At the PBEsol level, a 2D slab of trigonal ZrV₂O₆H₂ (space group P3̄m1) (2 monolayers) shows an ionisation energy of 7.8 eV.
At the LDA level, the (112̄0) surface of rhombohedral MgSnN₂ (magnesium tin nitride) (space group R3m) (3.4 Å thick film) shows an ionisation energy of 5.6 eV.
At the PBE level, monoclinic InGaPAs (010) (space group Pm) (14.2 Å thick film) shows an ionisation energy of 4.9 eV.
According to PBE+D3(BJ), a 2D slab of 1T-hafnium diselenide (1 layer thick) has an ionisation energy of 5.5 eV.
According to HSE06+D3(BJ), trigonal InGa₂AlSb₄ (112̄0) (space group P3m1) (11.0 Å thick film) has an ionisation energy of 5.1 eV.
At the PBE0@PBE level, the (010) surface of orthorhombic Si₂N₂O (disilicon dinitride oxide) (space group Cmc2₁) (5.5 Å thick film) shows an ionisation energy of 7.7 eV.
According to PBEsol, wurtzite zinc oxide (101̄0) (11.2 Å thick film) has an ionisation energy of 5.9 eV. As measured, it has an ionisation energy of 7.82 eV ((10-10) face).
At the PBE level, trigonal Ga₂AlAsSb₂ (112̄0) (space group P3m1) (8.6 Å thick film) shows an ionisation energy of 4.8 eV.
At the PBEsol level, a 2D slab of InGaSe₂ (remark: doubtful) shows an ionisation energy of 5.3 eV.
At the PBEsol level, a neutral arsenic antisite on the phosphorus site (site 3 of 5) in a sheet of Ge₅SiAsP₅ (36-site supercell) (remark: doubtful) shows an ionisation energy of 5.6 eV.
At the PBE level, the (11-20) surface of Al5PAs3Sb (space group R3m) (8.2 Å film) shows an ionisation energy of 5.2 eV.
According to PBE+D3, the (0001) surface of hexagonal diamond (carbon) (slab thickness 6.2 Å, H-passivated) has an ionisation energy of 3.4 eV.
At the TPSS level, monoclinic Pb₂SnS₃ (010) (space group P2₁/m) (6.3 Å thick film) shows an ionisation energy of 4.3 eV.
At the MS2 level, a 2D slab of β-gallium selenide (space group P6₃/mmc) (4 monolayers) shows an ionisation energy of 5.4 eV. In the lab, GaSe (P-6m2) shows an ionisation energy of 5.4 eV (ultraviolet photoemission in ultrahigh vacuum).
According to PBEsol+D3(BJ), a 2D slab of rhombohedral Bi₂Te₃ (bismuth telluride) (space group R3̄m) (2 monolayers) has an ionisation energy of 4.9 eV. In the lab, Bi2Te3 (R-3m) shows an ionisation energy of 5.3 eV (photoemission threshold).
According to HSE03, a 2D slab of SnSSe (remark: doubtful) has an ionisation energy of 6.8 eV.
At the PBEsol level, rhombohedral CdHgTe₂ (112̄0) (space group R3m) (4.7 Å thick film) shows an ionisation energy of 5.2 eV.
At the PBE+U level, anatase titanium dioxide (110) (space group I4₁/amd) (4.0 Å thick film) shows an ionisation energy of 5.9 eV. As measured, TiO2 (anatase, I41/amd) has an ionisation energy of 7.3 eV (valence band maximum relative to vacuum).
At the PBE level, a (11-20) film of ScYN2 (about 8 Å thick, with Ga for the outermost Sc) shows an ionisation energy of 3.4 eV.
At the PBE level, beta-tin nitride (0001) (6.9 Å thick film) shows an ionisation energy of 5.3 eV. Experiment gives Sn3N4 (Fd-3m) an ionisation energy of 5.9 eV (film).
At the LDA level, chalcopyrite cadmium germanium arsenide (110) (space group I4̄2d) (4.2 Å thick film) shows an ionisation energy of 5.5 eV.
According to PBE+D3(BJ), rhombohedral Ba₂OS (112̄0) (space group R3̄m) (6.2 Å thick film) has an ionisation energy of 2.8 eV.
According to PBE, zinc-blende gallium antimonide (110) (space group F4̄3m) (17.6 Å thick film) has an ionisation energy of 4.5 eV. Measurements on it find an ionisation energy of 4.76 eV (single crystal, (110) face, photoelectric threshold).
At the PBEsol level, the (001) surface of Ruddlesden-Popper Ba2PbO4 (space group I4/mmm) (19.9 Å film) shows an ionisation energy of 4.0 eV.
According to r2SCAN+rVV10, a 2D slab of rhombohedral GeBi₂Te₄ (space group R3̄m) (2 monolayers) has an ionisation energy of 5.0 eV.
According to PBEsol, a sheet of alpha-SnO (space group P4/nmm) (2 layers) has an ionisation energy of 4.6 eV. Measurements on SnO (P4/nmm) find an ionisation energy of 4.65 eV (film, p-type, measured in air, photoelectron spectroscopy in air).
At the optB88-vdW level, tetragonal Ba₂S₃ (110) (space group I4₁md) (8.3 Å thick film) shows an ionisation energy of 4.5 eV.
At the PBEsol level, a (100) slab of InGaO₃ (ca. 13 Å thick, in the ordered crystal's own setting) shows an ionisation energy of 6.7 eV.
At the rSCAN level, a 2D slab of CrSiTeS₂ (remark: not the ground state) shows an ionisation energy of 5.8 eV.
At the PBEsol level, tetragonal Pb₂SSe (100) (space group P4/nmm) (4.3 Å thick film) shows an ionisation energy of 4.8 eV.
At the HSE06 level, wurtzite magnesium telluride (112̄0) (11.5 Å thick film) shows an ionisation energy of 6.4 eV.
At the PBE level, the (100) surface of monoclinic HfTiO₄ (hafnium titanate) (space group C2/m) (5.0 Å thick film) shows an ionisation energy of 5.9 eV.